{"formula": "orthorhombic Sr3SnSe4", "sg": "Cmmm, no. 65", "xc": "M05-2X", "theoretical smallest direct gap [eV]": 4.722}
{"formula": "trigonal In2GaAl3Sb6", "sg": "P3m1, no. 156", "xc": "MS2", "theoretical smallest direct gap [eV]": 0.200}
{"formula": "monoclinic K2ScSbTe3S", "sg": "Pm, no. 6", "case": "ε_[001] = -1.2%, uniaxial", "xc": "HSEsol", "theoretical smallest direct gap [eV]": 1.978}
{"formula": "tetragonal Cs2CdO2", "sg": "I4/mmm, no. 139", "xc": "DFT-HSE06", "theoretical smallest direct gap [eV]": 3.008}
{"formula": "2H-silver aluminium oxide", "case": "ε_biax = -1.5% in the (11-20) plane", "xc": "r²SCAN+D3(BJ)", "theoretical smallest direct gap [eV]": 3.296}
{"formula": "Mg2Cd3S3Se2", "sg": "R3m", "xc": "HSE03", "theoretical smallest direct gap [eV]": 1.744}
{"formula": "tungstenite (tungsten(IV) sulfide)", "sg": "P63/mmc, no. 194", "xc": "GW (G0W0@r²SCAN)", "theoretical smallest direct gap [eV]": 2.343, "measured": "smallest direct gap = 1.97 eV (roughly, as the A exciton's energy, at an unstated temperature, by spectroscopic ellipsometry, on exfoliated multilayer flakes)"}
{"formula": "K2AgOI", "sg": "P4/mmm", "xc": "DFT-HSE06", "theoretical smallest direct gap [eV]": 3.464}